DFT results

optB88-vdW gives Ir2CuZn (P4mm) ([100] axis strained uniaxially by -0.75%) a density of states N(E) averaged over approximately E_F ± 0.2 eV of 0.721 states/eV per atom, a mean Fermi speed of 3.520 10⁵ m/s, a strain energy of 0.598 meV atom⁻¹ and a uniaxial stress σ (positive in tension) of -2.088 GPa.

DFT-PBEsol predicts that rhombohedral perovskite CsGeBr3 (remark: without LO-TO splitting) has an ω_max(Γ) of 95 cm^-1. Experimentally, it has a highest zone-centre phonon of 160 cm⁻¹ (powder, unpolarised Raman).